Computed values

Task: estimate the MACE-MPA-0 (machine-learned potential) result for orthorhombic Sr2HfZrO6 (Pmm2, No. 25).
Answer: bulk modulus B 142 GPa

Task: estimate the r2SCAN+rVV10 result for hexagonal W3MoS8 (P-6m2, No. 187).
Answer: bulk modulus B 60 GPa

Task: estimate the PET-MAD-S 1.6 (machine-learned potential) result for tetragonal HfGe5N8 (I-4, No. 82).
Answer: bulk modulus B 187 GPa

Task: estimate the GGA-PBEsol result for hexagonal LaAl3C3 (P6_3/mmc, No. 194).
Answer: bulk modulus B 149 GPa

Q: What does GGA-PBEsol give for C15 ScAl2 (Fd-3m, No. 227)?
A: The bulk modulus B is 93 GPa.

Q: What does GGA-PBE give for orthorhombic Ga2AlP3 (Imm2, No. 44)?
A: The bulk modulus B is 79 GPa.

Task: estimate the MACE-MPA-0 (machine-learned potential) result for monoclinic Ta3SbO10 (Pm, No. 6).
Answer: bulk modulus B 33 GPa

Task: estimate the r2SCAN+D4 result for fcc aluminum.
Answer: bulk modulus B 96 GPa
Experiment gives it a bulk modulus of 77 GPa (polycrystal, rolled).

Task: estimate the GGA-PBE result for zinc-blende indium(III) nitride.
Answer: bulk modulus B 124 GPa
Measurements on InN (P63mc) find a bulk modulus of 125.5 GPa (powder, x-ray diffraction in a diamond-anvil cell).

Q: What does PET-MAD-S 1.6 (machine-learned potential) give for trigonal La2Au2GeIn (P3m1, No. 156)?
A: The bulk modulus B is 73 GPa.

Task: estimate the MEAM (force field) result for CoCu (Imma).
Answer: bulk modulus B 180 GPa

Task: estimate the GGA-PBE result for cubic iron (Fm-3m, No. 225) (remark: doubtful).
Answer: bulk modulus B 285 GPa
In experiments on Fe (Im-3m), the bulk modulus is 172 GPa (polycrystal, 298 K).